Computed values

crystal  space group  case  functional  remark  result  experimental value
MgSc$_{3}$Fe$_{2}$ intermetallic  P4/mmm  (110) surface, 11.0 Å film  LDA  doubtful: the result may owe much to the strain of another method's geometry  net magnetization 0.43 μB per atom  -
Rh$_{3}$Sn$_{7}$ intermetallic  Im$\bar{3}$m  -  LDA  -  D(E) averaged from about 0.4 eV below to about 0.4 eV above E$_{F}$ 0.412 states/eV per atom  -
magnesium yttrium chromium boride (MgY$_{2}$CrB)  P4/mmm  -  MACE-MPA-0 (machine-learned potential)  -  Voigt–Reuss–Hill shear modulus 30.02 GPa; Young's modulus (Voigt–Reuss–Hill average) 76.77 GPa; elastic stiffness constant C$_{11}$ 119.8 GPa; elastic stiffness constant C$_{12}$ 27.01 GPa; elastic stiffness constant C$_{13}$ 29.83 GPa; elastic stiffness constant C$_{33}$ 107.3 GPa  -
strontium manganese phosphide (SrMnP)  P4/nmm  neutral antisite phosphorus on the manganese sublattice, 24-atom cell  PBEsol  doubtful  mean outward displacement of first-shell atoms from the defect site 0.275 Å; max. displacement of host atoms 0.299 Å  -
palladium tin selenide (Pd$_{2}$SnSe$_{3}$)  P$\bar{3}$  neutral palladium self-interstitial, 36-atom cell, from the pure elements  PBEsol  -  ΔE$_{f}$ -0.42 eV  -
Ti$_{2}$W intermetallic  P$\bar{3}$m1  neutral antisite titanium on the tungsten sublattice, 27-atom cell  HSE06  -  D(E) averaged from about 0.4 eV below to about 0.4 eV above E$_{F}$ 1.009 states/eV per atom  -
tantalum tungsten sulfide (TaW$_{2}$S$_{6}$)  Cm  nanosheet, 2 layers  HSE06+D3(BJ)  -  E$_{vac}$ − E$_{F}$ 5.95 eV  -
LaCoNi intermetallic  P$\bar{6}$m2  neutral cobalt self-interstitial, 24-atom cell  HISS  doubtful: the average over energy may be far from the value at the Fermi level itself, and can even change the other way  D(E) averaged from about 0.4 eV below to about 0.4 eV above E$_{F}$ 0.371 states/eV per atom  -
PtPdTeSe3  Pc  (010) surface, 12.0 Å film  r2SCAN  -  calculated VBM–CBM gap 0.00 eV  -
CoCu3  C2/m  -  r2SCAN  -  a-axis lattice constant 8.454 Å; lattice constant b 2.485 Å; lattice parameter c 4.415 Å; mass per unit volume 9.065 g/cc; avg. NN distance r$_{NN}$ 2.485 Å; lattice parameter β (conventional cell) 99.72 °  -
SrLaAgIn intermetallic  F$\bar{4}$3m  (110) surface, 11.0 Å film  SevenNet-l3i5 (machine-learned potential)  -  surface energy per unit area 0.39 J/m2  -
AgAuCuSn intermetallic  P2$_{1}$/m  (001) surface, 10.4 Å film  r2SCAN+SOC  -  E$_{vac}$ − E$_{F}$ 4.62 eV  -
Co$_{3}$Pt intermetallic  I4/mmm  (100) surface, 9.0 Å film  PBEsol  -  net magnetization 1.44 μB per atom  -
SrSeO3  P21/m  -  PBEsol  -  calculated VBM–CBM gap 3.63 eV  -
Ca$_{2}$RhPt$_{3}$Sn$_{4}$ intermetallic  P$\bar{4}$m2  neutral platinum vacancy (4-fold site), 30-atom cell  r2SCAN  -  mean outward displacement of first-shell atoms from the defect site -0.267 Å; max. displacement of host atoms 0.273 Å  -
tetragonal germanium disulfide  I$\bar{4}$2d  -  HSE06  -  E$_{form}$ -0.37 eV per atom  GeS2 (P21/c): formation enthalpy = -125 kJ/mol, or -0.431 eV per atom (at 298 K, by fluorine bomb calorimetry)
Sn2GeSi3N8  C2/m  Sb substituting for Si (6-fold site), 1 in 6  AM05  -  calculated widest band gap in the vicinity of the Fermi level 0.804 eV; calculated HOMO-LUMO energy gap ΔE$_{HL}$ 0.000 eV  -
sodium hexafluoroiridate(IV) (Na$_{2}$IrF$_{6}$)  P$\bar{3}$1m  -  PBEsol  -  D(E) averaged from about 0.4 eV below to about 0.4 eV above E$_{F}$ 0.572 states/eV per atom; spin polarization P close to the Fermi level -58.97 %; maximum atom-resolved spin moment 0.553 μB  -
niobium nickel silicide (NbNi$_{9}$Si$_{2}$)  P4/mmm  substitutional antimony impurity at the silicon site, 1 in 8  r2SCAN  -  ΔE$_{sub}$ 1.64 eV  -
Ta2VO6  C2/m  -  LDA  doubtful: it includes the strain energy of another functional's geometry  E$_{form}$ -2.79 eV per atom  -
Al$_{4}$CdGa$_{4}$Li$_{3}$Ti$_{4}$  Fmm2  -  MACE-MPA-0 (machine-learned potential)  -  B$_{0}$ 87 GPa  -
potassium barium ruthenium oxide (KBa$_{3}$Ru$_{2}$O$_{9}$)  P$\bar{3}$m1  substitutional carbon impurity at the oxygen site (5-fold site), 1 in 18  HSE06  not the ground state  D(E) averaged from about 0.4 eV below to about 0.4 eV above E$_{F}$ 0.115 states/eV per atom; spin polarization P close to the Fermi level 92.94 %; net μ$_{spin}$ per cell 8 μB; maximum atom-resolved spin moment 1.549 μB  -
AgAl$_{3}$ intermetallic  P4/nmm  -  r2SCAN  -  volume per atom 16.3 A^3/atom  -
TaNb5As3P3  Imm2  -  vdW-DF2  -  D(E) averaged from about 0.4 eV below to about 0.4 eV above E$_{F}$ 0.290 states/eV per atom  -